Calculated properties

1. Zr2VSi2 (P4/mbm), on the lattice of Nb2VSi2: DFT (r2SCAN) density of states within about 0.2 eV of the Fermi level 0.462 states/eV per atom
2. cubic RhCuAl2 (#225): hybrid DFT (HSE06) density of states within about 0.2 eV of the Fermi level 0.281 states/eV per atom, mean Fermi velocity 10.57 10⁵ m/s, shear modulus (Hill average) 59.01 GPa, Young's modulus (Hill average) 158.3 GPa, elastic constant C11 199.6 GPa, elastic constant C12 150.2 GPa
3. tetragonal FePt2Ni (#123): DFT (r2SCAN) density of states within about 0.2 eV of the Fermi level 0.577 states/eV per atom, mean Fermi velocity 4.393 10⁵ m/s, spin polarisation near the Fermi level -53.34 %, largest spin moment on one atom 3.497 μB
4. tetragonal Ti3Ir2Pt (#123), (001) in-plane biaxial strain of +1.2%: HISS+SOC density of states within about 0.2 eV of the Fermi level 0.538 states/eV per atom, mean in-plane stress, positive in tension 5.419 GPa
5. cubic ZrIrCoAl (#216), (001) in-plane biaxial strain of +2.4%: vdW-DF-cx density of states within about 0.2 eV of the Fermi level 0.447 states/eV per atom, mean Fermi velocity 3.273 10⁵ m/s, spin polarisation near the Fermi level 38.81 %, largest spin moment on one atom 0.938 μB, energy relative to the unstrained cell 13.15 meV/atom, mean in-plane stress, positive in tension 5.910 GPa
6. hcp Ni (#194), +1.5% shear, axes [1-100] and [11-20]: LDA (VWN) density of states within about 0.2 eV of the Fermi level 1.980 states/eV per atom, mean Fermi velocity 2.007 10⁵ m/s, spin polarisation near the Fermi level -82.26 %, largest spin moment on one atom 0.643 μB; vs measured: unstrained Ni (Fm-3m): ordered moment = 0.62 μB (for Ni, neutron scattering)
7. tetragonal BaGa3Al (#107): HISS density of states within about 0.2 eV of the Fermi level 0.215 states/eV per atom
8. hexagonal TiIrGe (#187): TPSS density of states within about 0.2 eV of the Fermi level 0.650 states/eV per atom, mean Fermi velocity 4.378 10⁵ m/s
9. orthorhombic CuAl5 (#47), constrained to the AgAl5 lattice: DFT (r2SCAN) density of states within about 0.2 eV of the Fermi level 0.358 states/eV per atom
10. cubic Sc3Au (#223): DFT-PBEsol density of states within about 0.2 eV of the Fermi level 1.536 states/eV per atom, shear modulus (Hill average) 20.30 GPa, Young's modulus (Hill average) 56.21 GPa, elastic constant C11 120.0 GPa, elastic constant C12 61.89 GPa, elastic constant C44 15.91 GPa
11. orthorhombic BaAuInGa2 (#44): DFT (r2SCAN) density of states within about 0.2 eV of the Fermi level 0.376 states/eV per atom, Drude plasma energy (mean over directions) 5.262 eV, resistivity times mean free path, ρλ (mean over directions) 14.74 10⁻¹⁶ Ω m²
12. orthorhombic W2Ta (#63): optB86b-vdW density of states within about 0.2 eV of the Fermi level 0.409 states/eV per atom
13. orthorhombic Ba2Cu2In (#71): DFT (r2SCAN) density of states within about 0.2 eV of the Fermi level 0.669 states/eV per atom, Drude plasma energy (mean over directions) 3.475 eV, resistivity times mean free path, ρλ (mean over directions) 18.74 10⁻¹⁶ Ω m²
14. CoNiP (P4/nmm): DFT (LDA) density of states within about 0.2 eV of the Fermi level 0.240 states/eV per atom
15. hexagonal Ti4C2AsP (#187), constrained to the Ti4C2SbP lattice: SCAN density of states within about 0.2 eV of the Fermi level 0.608 states/eV per atom
16. orthorhombic MoGaO4 (#65): r²SCAN+rVV10 density of states within about 0.2 eV of the Fermi level 0.206 states/eV per atom